Task: estimate the r2SCAN+rVV10 result for Na₂LiAcBr₆ (space group R3, No. 146).
Answer: electron mass m* in the basal (ab) plane 0.46 mₑ and electron effective mass along the c axis 0.56 mₑ

Q: What does DFT (r2SCAN) give for YScPt₂ (space group Amm2, No. 38)?
A: The ε″ (interband, 0.5 eV) is 59, the ε″ (interband, 0.75 eV) is 39, the ε″ (interband, 1 eV) is 18, the ε″ (interband, 1.25 eV) is 17, the ε″ (interband, 1.5 eV) is 13 and the ε″ (interband, 2 eV) is 18.

Task: estimate the r2SCAN+U result for MnV₃(PO₄)₄ (space group Pm, No. 6).
Answer: modulus of rigidity 48.3 GPa, E 116 GPa, Poisson ratio (ν) 0.20, volumetric mass density 3.52 g cm⁻³, bulk modulus B 64.7 GPa and universal anisotropic index 0.50

Q: What does r2SCAN+SOC give for cuspidine-type Sr₄Si₂O₇F₂?
A: The Eg (r2SCAN+SOC) is 5.00 eV.

Q: What does DFT (r2SCAN) give for ScZnIn₂ (space group Cmcm, No. 63)?
A: The ΔHf is -0.33 eV atom⁻¹.

Task: estimate the r2SCAN+rVV10 result for Bi3Te (space group Pmmn).
Answer: average Bader volume per Bi atom 32.7 Å³ and average Bader volume per Te atom 36.1 Å³

Task: estimate the DFT (r2SCAN) result for Y5AuIn4 (space group P4/mmm).
Answer: B0 66 GPa

Q: What does r2SCAN shifted to the HSE06 gap give for RbAlMo₂O₈ (rubidium aluminium molybdate) (space group P3̄m1, No. 164)?
A: The ordinary index no at 589 nm (E ⊥ c) is 1.85 and the refractive index for 589 nm light polarised parallel to the c-axis is 1.89.

Q: What does DFT (r2SCAN) give for Ba₂RhPt (space group Amm2, No. 38)?
A: The calculated Eg is 0.00 eV.

Task: estimate the r2SCAN+rVV10 result for C₁₆H₁₃NO₂S (space group Cc, No. 9).
Answer: ΔHf -0.07 eV atom⁻¹

Task: estimate the hybrid DFT (HSE06) result for Hg₂SnSiP₄ (space group I4̄, No. 82).
Answer: calculated minimum vertical gap between the valence and conduction bands 1.17 eV, calculated band-gap energy (incl. SOC) 1.16 eV and calculated direct gap Eg,dir with spin-orbit coupling included 1.16 eV

Task: estimate the DFT (r2SCAN) result for Zn(BH4)2 (space group I4122).
Answer: mean atoms-in-molecules (AIM) charge on Zn 1.15 e, mean atoms-in-molecules (AIM) charge on B 1.77 e and mean atoms-in-molecules (AIM) charge on H -0.59 e

Q: What does DFT (r2SCAN) give for NbMnRhGa (space group F4̄3m, No. 216)?
A: The ΔHf is -0.36 eV atom⁻¹.

Q: What does DFT (r2SCAN) give for Rb₄PaNp₃O₁₂ (space group C2/m, No. 12)?
A: The magnitude of the spin contribution to the neptunium magnetic moment in the presence of SOC is 1.66 μ_B and the net spin magnetisation including spin-orbit coupling is 1.88 μB per formula unit.

Task: estimate the DFT (r2SCAN) result for K₆TiF₁₂ (space group R3̄, No. 148).
Answer: titanium 3d density of states at the Fermi energy per eV per titanium atom 0.00 and fluorine 2p density of states at the Fermi energy per eV per fluorine atom 1.00

In the lab, YBO2Se (Cmc21) shows a band gap of 3.45 eV (optical).
Q: What does hybrid DFT (HSE06) give for YBO2Se (space group Cmc21)?
A: The calculated minimum vertical gap between the valence and conduction bands is 3.85 eV and the calculated band-gap energy (incl. SOC) is 3.23 eV.

Task: estimate the DFT (r2SCAN) result for ZrNi₂B₂ (space group I4/mmm, No. 139).
Answer: principal EFG component Vzz at the Zr site 0.47 ×10²¹ V/m², η of the EFG at Zr 0.00, magnitude of e²qQ/h at the Zr site 2.00 MHz, highest nuclear quadrupole resonance frequency of zirconium 0.601 MHz, principal EFG component Vzz at the Ni site 0.20 ×10²¹ V/m² and η of the EFG at Ni 0.00

Task: estimate the r2SCAN+rVV10 shifted to the HSE06 gap result for AgTaO(SeO₃)₂ (space group Cmcm, No. 63).
Answer: refractive index at 589 nm for light polarized along a 1.97, refractive index n along [010] at λ = 589 nm 2.15 and refractive index for 589 nm light polarised parallel to the c-axis 2.19

Task: estimate the DFT (r2SCAN) result for LaIr₂Ga₃ (space group Cmcm, No. 63).
Answer: principal EFG component Vzz at the La site -11.9 ×10²¹ V/m², η of the EFG at La 0.24, magnitude of e²qQ/h at the La site 59.1 MHz and highest nuclear quadrupole resonance frequency of lanthanum 12.6 MHz

Q: What does DFT (r2SCAN) give for LiIr5Be6 (space group Immm)?
A: The CIELAB lightness L* is 76, the CIELAB a* (+ red, − green) is 1, the b* coordinate in CIELAB colour space is -2 and the CIELAB chroma C* is 2.

Task: estimate the DFT (r2SCAN) result for Ti₂BiSe (space group P2₁/c, No. 14).
Answer: shortest Ti–Se distance 2.57 Å and shortest Ti–Bi distance 2.78 Å

Q: What does DFT (r2SCAN) give for LiCa₃PtO₆ (space group R3̄c, No. 167)?
A: The platinum site moment is 0.32 μ_B and the oxygen site moment is 0.09 μ_B.

Q: What does DFT (r2SCAN) give for Na₃Rh₃PuS₈ (space group R3̄m, No. 166)?
A: The spacing between the uppermost valence band and the next one of like spin is 0.20 eV.

Task: estimate the DFT (r2SCAN) result for CsUO₃Cl (space group P2₁/m, No. 11).
Answer: 44 component of the elastic stiffness tensor in Voigt notation 14.8 GPa, 55 component of the elastic stiffness tensor in Voigt notation 6.4 GPa, 66 component of the elastic stiffness tensor in Voigt notation 17.2 GPa, 15 component of the elastic stiffness tensor in Voigt notation -1.7 GPa, 25 component of the elastic stiffness tensor in Voigt notation 2.5 GPa and 35 component of the elastic stiffness tensor in Voigt notation 0.1 GPa